First-principles data

Compound, Symmetry, System, Method, Result, expt.
HfTi3Si2C6, "P3m1, trigonal", -1.5% biaxial strain in the (0001) plane, r²SCAN, a-axis length 3.237 Å; c 16.36 Å; calculated density 5.038 g/cm³; mean nearest-neighbour (NN) spacing 1.964 Å; minimum distance from Hf to its nearest neighbors 2.078 Å; largest Hf–ligand distance in the first coordination shell 2.206 Å, -
KSeO2F, P21/m, +0.8% uniaxial strain along [100], HSE, theoretical E_g (direct) 5.221 eV; E(ε) − E(0) 0.138 meV per atom; σ_uniaxial (tensile > 0) 0.259 GPa, -
Zr2PdN, "R3m, rhombohedral", -, PET-OMAD-S (machine-learned potential), lowest Γ-point phonon frequency excluding acoustic modes (imaginary reported as negative) 92.38 cm^-1, -
Au2Al2SeS3, "P1, triclinic", -, PBEsol+D3, harmonic mean of the directional hole effective masses 0.482 m0, -
Rb2TlPO4, "Imm2, orthorhombic", -, GGA-PBEsol, volume per atom 18.7 A^3/atom, -
Pt2CuAl6, "P-3m1, trigonal", -, r²SCAN, ΔH_f -0.71 eV/atom, -
ScLu3Zr2, "P-62m, hexagonal", -, GGA-PBEsol, volume per atom 24.8 A^3/atom, -
CaAgO2, P4/mmm, -, HSE, ΔH_f -1.36 eV/atom, -
Y3CdAl3Ge2, "P-62m, hexagonal", -, r²SCAN, calculated density 5.348 g/cm³; mean nearest-neighbour (NN) spacing 2.804 Å; a-axis length 7.131 Å; c 4.268 Å; average Cd-site bond length (9 nearest neighbors) 2.828 Å, -
Heusler ScCo2Sn, -, -, LDA (VWN), average DOS within approximately ±0.2 eV of the Fermi level 0.467 states/eV per atom; average v_F 3.573 10⁵ m/s; spin polarization near E_F 56.50 %; largest atomic spin magnetic moment 0.604 μB, "ordered moment 0.55 μB (for Co, magnetization at 5 K)"
Al2Se5, "I4/m, tetragonal", -, GGA-PBEsol, volume per atom 23.6 A^3/atom, -
In2Te, "Cmcm, orthorhombic", -, r²SCAN, lowest Γ-point phonon frequency excluding acoustic modes (imaginary reported as negative) 23.90 cm^-1, -